DFT results

| formula | symmetry | case | method | result | measured |
|---|---|---|---|---|---|
| InP | - | (110) surface slab, about 10 Å thick, with As for the outermost P | r2SCAN+rVV10 | ionization energy 5.17 eV | - |
| Li₂Si₂O₅ | Ccc2 | - | rigid-ion Morse (force field) | volume 11.5 Å³/atom | volume 11.23 Å³/atom (293 K, diffraction) |
| Ga₃As₂Sb | Imm2 | (0 1 0) slab, 18.8 Å film | LDA | electron affinity 4.43 eV | - |
| SnPbTe₂ | R3̄m | (112̄0) slab, 6.8 Å film | CHGNet 0.3.0 (machine-learned potential) | surface energy 0.17 J/m2 | - |